Computed values

1. monoclinic HfSSe [P2/m, no. 10]: r2SCAN+D3(BJ) computed smallest direct gap 1.098 eV
2. TiSiO4 [Pmma], +0.75% biaxial strain in the (001) plane: PBE computed smallest direct gap 3.373 eV
3. Ca2ZrTiO6 [I4/m]: PBE computed smallest direct gap 2.846 eV
4. InGaN2 [P3m1], -2% biaxial strain in the (0001) plane: HSE06@PBE computed smallest direct gap 1.346 eV [observed: In0.5Ga0.5N (alloy, wurtzite, P63mc): band gap 1.75 eV (film, 295 K, optical absorption)]